According to r2SCAN meta-GGA, rhombohedral AlNb2Ru4Ti (space group R-3m, #166) (ordering with R-3m symmetry, 100% of pairs unlike) has a volume of 14.8 A^3/atom.
At the r2SCAN meta-GGA level, tetragonal AuCu2GaSe4 (space group I-42m, #121) (-1% equibiaxial strain in (100)) (remark: doubtful: the average over energy may be far from the value at the Fermi level itself, and can even change the other way) shows an average DOS within approximately ±0.2 eV of the Fermi level of 0.607 states/eV per atom.
At the MS-B86bl level, PdAl2 (space group Fm-3m) shows a volume of 17.3 A^3/atom.
According to AM05, orthorhombic BCCoSc (space group Pmm2, #25) (remark: doubtful: it includes the strain energy of another functional's geometry) has a ΔE_f of -0.31 eV atom⁻¹.
According to SevenNet-l3i5 (machine-learned potential), orthorhombic Ir2NiSiTi3Zn2 (space group Amm2, #38) has a volume of 14.4 A^3/atom.
According to WC, orthorhombic BaCu2Si (space group Pmmn, #59) (at the lattice parameters of BaNi2Si) has a calculated VBM–CBM gap of 0.00 eV.
According to r2SCAN meta-GGA, Ba2HgBi2 (space group Ibam) has an average DOS within approximately ±0.2 eV of the Fermi level of 0.114 states/eV per atom.
According to MACE-MPA-0 (machine-learned potential), 87R-CSi (space group R3m, #160) (uniaxially strained by -0.75% along [1-100]) has a volume of 10.5 A^3/atom. Experimentally, unstrained CSi (R3m) has a volume of 10.36 Å³/atom (diffraction).
At the HSE06@PBE level, monoclinic O8SiY4 (space group C2/m, #12) shows a calculated VBM–CBM gap of 5.15 eV.
According to DFT-LDA, C18H10Cl2O2S2 (space group P-1) (-1.2% uniaxial strain along [100]) (remark: doubtful) has an effective mass of electrons of 6.50 mₑ.
According to r2SCAN-L, hexagonal LiSnYb (space group P-6m2, #187) has an average DOS within approximately ±0.2 eV of the Fermi level of 0.411 states/eV per atom.
According to MS0, tetragonal AsTeU (space group P4/nmm, #129) (+4.5% equibiaxial strain in (001)) has a net spin moment of 0.80 μB/atom. Measurements on unstrained AsTeU (I4/mmm) find a saturation moment per atom of 0.43 μB (magnetization).
According to BLYP+U, monoclinic Cr2Mg2O7 (space group C2/m, #12) (parallel (FM) spin order) has a net spin moment of 0.18 μB/atom.
According to HSE06 hybrid DFT, monoclinic PtS3SeW (space group Pm, #6) has a calculated VBM–CBM gap of 0.00 eV.
According to PBEsol+DMFT, orthorhombic Cu3Mo (space group Pmmn, #59) has a largest long-lived d-shell local moment in the paramagnetic state of 0.570 μ_B, a maximum short-time (τ = 0) d-shell moment of 1.940 μ_B and a mass enhancement m*/m of 1.348.
At the GGA-PBEsol level, orthorhombic CoNi2PtSi5 (space group Imm2, #44) (+3% equibiaxial strain in (001)) shows a volume of 13.5 A^3/atom.
According to rev-vdW-DF2, HfWVTe6 (space group P3m1) has a ΔE_f of -0.30 eV atom⁻¹.
At the r2SCAN meta-GGA level, CoO2Pt delafossite shows a lattice parameter a of 2.826 angstrom, a c lattice constant of 17.83 angstrom, a calculated density of 11.56 g/cm³, an average distance from each atom to its closest neighbor of 1.924 angstrom, a shortest O–X distance (X in the first shell) of 1.898 angstrom and a maximum first-shell bond length around oxygen of 2.001 angstrom. As measured, it has a = 2.82, c = 17.8 Å (delafossite).
At the HSE06 hybrid DFT level, SrRh2SiGe (space group I4mm) shows a volume of 18.3 A^3/atom.
According to PBEsol+DMFT, rhombohedral GaNi3Se8V (space group R3m, #160) has a largest long-lived d-shell local moment in the paramagnetic state of 0.193 μ_B, a maximum short-time (τ = 0) d-shell moment of 1.804 μ_B and a mass enhancement m*/m of 1.290.
According to DFT-LDA, HgMg2S2Te (space group P3m1) (+1% uniaxial strain along [0001], other dimensions held) has a strain-induced change in total energy of 0.641 meV per atom and a longitudinal stress in uniaxial tension (+) or compression (−) of 0.779 GPa.
At the DFT-LDA level, monoclinic Mg3S2Se (space group Cc, #9) shows a volume of 23.6 A^3/atom.
According to r2SCAN meta-GGA, alpha-NbPd3 (under an applied pressure of 8 GPa) has a lattice parameter a of 3.862 angstrom, a c lattice constant of 7.937 angstrom, a calculated density of 11.56 g/cm³, an average distance from each atom to its closest neighbor of 2.731 angstrom, a shortest Pd–X distance (X in the first shell) of 2.731 angstrom and a maximum first-shell bond length around palladium of 2.769 angstrom. As measured, NbPd3 (I4/mmm) at ambient pressure has a = 3.87, c = 7.96 Å (diffraction).
At the GGA-PBEsol level, orthorhombic I4Na2Sn (space group Cmmm, #65) (remark: doubtful) shows an orientationally averaged effective hole mass (harmonic average) of 0.937 mₑ.